C4H2N3O4Rb (P21/c)
functional: HSE06
calculated energy gap: 5.01 eV

AgInCr4S8 (F-43m)
functional: HSE06
calculated energy gap: 1.29 eV

SbTeSe (C2/m)
functional: HSE06
calculated energy gap: 0.30 eV

Ca3ZnO4 (P4/mmm, no. 123)
functional: HSE06
calculated energy gap: 3.97 eV

C2H10F10N2Np2 (C2/c, no. 15)
functional: HSE06
calculated energy gap: 3.82 eV

CaCr2O7 (P21, no. 4)
functional: r²SCAN
calculated energy gap: 2.53 eV

C12H17PS3 (P21, no. 4)
functional: HSE06
calculated energy gap: 4.13 eV

NaCd4P3 (R-3m, no. 166)
functional: HSE06
calculated energy gap: 0.65 eV
observed: NaCd4P3 (R-3m): band gap 1.0 eV (nanostructure, diffuse reflectance)

Zr4Fe2N (Fd-3m, no. 227)
functional: r²SCAN
calculated energy gap: 0.00 eV

Cs2Te (Pnma, no. 62)
functional: HSE06
calculated energy gap: 2.65 eV
observed: band gap 3.2 eV (p-type)

Sr2Sn(OH)8 (P21/c)
functional: HSE06
calculated energy gap: 5.74 eV

LiSr2YTe4 (P2/m, no. 10)
functional: HSE06
calculated energy gap: 1.53 eV

Ba3Mg7Sn4 (C2/m, no. 12)
functional: r²SCAN
calculated energy gap: 0.00 eV

C14H8Br2N2O2Re (P-1, no. 2)
functional: r2SCAN+rVV10
calculated energy gap: 0.59 eV

C9H16ClCuNO8 (P-1, no. 2)
functional: r2SCAN+rVV10
calculated energy gap: 1.86 eV

CsLi2PuBr6 (R3)
functional: HSE06
calculated energy gap: 3.35 eV

BaCo2(AsO4)2 (P-1, no. 2)
functional: r2SCAN+U
calculated energy gap: 3.20 eV

Na2Rh2SnO6 (C2/m, no. 12)
functional: HSE06
calculated energy gap: 3.68 eV

ZnMn4Se8 (F-43m, no. 216)
functional: r²SCAN
calculated energy gap: 0.00 eV

Ag5AlF8 (I-4)
functional: HSE06
calculated energy gap: 2.25 eV

Ti3O5(OH)2 (C2/m, no. 12)
functional: r2SCAN+rVV10
calculated energy gap: 3.54 eV
observed: Ti3O5(OH)2 (layered trititanate, C2/m): band gap 3.65 eV (nanostructure, UV-vis diffuse reflectance)

Cs2RuBr2Cl4 (I4/mmm)
functional: HSE06
calculated energy gap: 1.70 eV

ordered Hf0.75Ti0.25C (Pm-3m, no. 221)
functional: HSE06
calculated energy gap: 0.00 eV

Sr2Au3P (Pmm2, no. 25)
functional: r²SCAN
calculated energy gap: 0.00 eV

C7H9N2NaO6 (P-1)
functional: HSE06
calculated energy gap: 2.17 eV

ordered Ba0.2Sr0.3Ca0.5 (C2/c, no. 15)
functional: r²SCAN
calculated energy gap: 0.00 eV

CuNiCoO4 (Imma)
functional: HSE06
calculated energy gap: 0.72 eV

Ca2PtAu (Fm-3m, no. 225)
functional: r²SCAN
calculated energy gap: 0.00 eV

AgGa2Se4 (I-4, no. 82)
functional: HSE06
calculated energy gap: 0.00 eV

Li5US5 (C2/m, no. 12)
functional: HSE06
calculated energy gap: 2.60 eV

Sr(BrO3)2·H2O (C2/c, no. 15)
functional: r²SCAN
calculated energy gap: 4.74 eV

Li2ScO2F (Pmmn, no. 59)
functional: HSE06
calculated energy gap: 6.19 eV